First-principles data

HISS predicts that Pd2AgZn (Fm-3m, no. 225) (at p = 4 GPa) has a volume of 14.8 Å³/atom.

DFT (PBEsol) predicts that Ba2ZnO3 (Immm, no. 71) (remark: without LO-TO splitting) has a highest zone-center phonon of 452 cm-1.

HSE06 hybrid DFT predicts that Be2Cd3S3Te2 (R3m, no. 160) has a calculated smallest direct gap of 0.877 eV and a hole mass (harmonic mean over directions) of 0.386 m_e.

SCAN+rVV10 gives ZrIn2Al (I4/mmm) a density of states within about 0.2 eV of the Fermi level of 0.320 states/eV per atom and a mean Fermi velocity of 6.828 10⁵ m/s.

DFT (PBEsol) gives HfCrN (P4/nmm) a volume of 11.6 Å³/atom.

HSE06+D3(BJ) gives InGaSe2I2 (Cm, no. 8) a calculated smallest direct gap of 1.998 eV, a hole mass (harmonic mean over directions) of 0.490 m_e, a shear modulus (Hill average) of 9.68 GPa, a Young's modulus (Hill average) of 24.81 GPa and a Poisson's ratio (Hill average) of 0.281.

HSE06 hybrid DFT predicts that Ni4ZnAl3 (P4/mmm) (remark: doubtful: it includes the strain energy of another functional's geometry) has a formation energy of -0.61 eV/atom.

MS2 predicts that Ti2GaN (P63/mmc) (remark: doubtful: it includes the strain energy of another functional's geometry) has a formation energy of -1.28 eV/atom.

SevenNet-0 (machine-learned potential) predicts that Ga3N2Sb (Cm, no. 8) (remark: doubtful: it relaxed to a cell whose proportions differ from the given one's by over 8%) has a volume of 17.2 Å³/atom.

r2SCAN meta-GGA gives Lu3CuAg2O6 (C2/m, no. 12) (remark: doubtful) a hole mass (harmonic mean over directions) of 3.910 m_e.

vdW-DF3-opt2 predicts that VGa (Cmcm, no. 63) (remark: without LO-TO splitting) has a highest zone-center phonon of 312 cm-1.

r2SCAN meta-GGA gives Mg4S5O3 (R3, no. 146) a mean electronic relative permittivity of 4.920, a long-wavelength refractive index (mean over directions) of 2.218 and a birefringence (extraordinary less ordinary index) of 0.145.

PET-MAD-S 1.6 (machine-learned potential) predicts that HfNb2N (P4/nmm) (+3% biaxial strain in the (001) plane, other dimensions held) (remark: without LO-TO splitting) has a highest zone-center phonon of 534 cm-1.

r2SCAN meta-GGA predicts that WIr (P4/nmm, no. 129) has a density of states within about 0.2 eV of the Fermi level of 0.660 states/eV per atom.

DFT (PBEsol) gives Au3Cu (Pm-3m) (-1.5% uniaxial strain along [111]) a lowest optical phonon at the zone centre (negative if imaginary) of 84.62 cm⁻¹.

DFT (PBEsol) gives RhIrAl2 (Fm-3m) an elastic constant C44 of 128.8 GPa, a Poisson's ratio (Hill average) of 0.312, a longitudinal speed of sound in a polycrystal of 5.751 km/s, a transverse speed of sound in a polycrystal of 3.009 km/s and an elastic Debye temperature of 423.3 K.

r2SCAN+SOC predicts that Ga6N2P2SbAs (P1, no. 1) (remark: doubtful: it includes the strain energy of another functional's geometry) has a formation energy of -0.28 eV/atom.

HSE06 hybrid DFT gives Cd7S3SeTe3 (R3m, no. 160) a formation energy of -0.66 eV/atom.

r2SCAN-L predicts that RhPb2 (Fm-3m, no. 225) has a volume of 24.7 Å³/atom. Measurements on RhPb2 (I4/mcm) find a volume of 21.64 Å³/atom (diffraction).

HISS predicts that MgHfO3 (R3c, no. 161) has a volume of 11.3 Å³/atom.

r2SCAN meta-GGA gives Sc4P3Se (I4/mmm, no. 139) a resistivity from phonons at 300 K (in the basal plane) of 14.45 μΩ cm, a resistivity from phonons at 300 K (along c) of 16.19 μΩ cm, an electron-phonon coupling constant λ of 0.177 and an electrons' mean free path at 300 K of 15.44 nm.

DFT-LDA predicts that W3RuCN (C2, no. 5) has a density of states within about 0.4 eV of the Fermi level of 0.520 states/eV per atom.

r2SCAN meta-GGA predicts that Rb2PbBrI3 (Immm, no. 71) has a volume of 49.3 Å³/atom.

DFT-LDA gives B4Se4Cl3F (Amm2) a volume of 22.0 Å³/atom.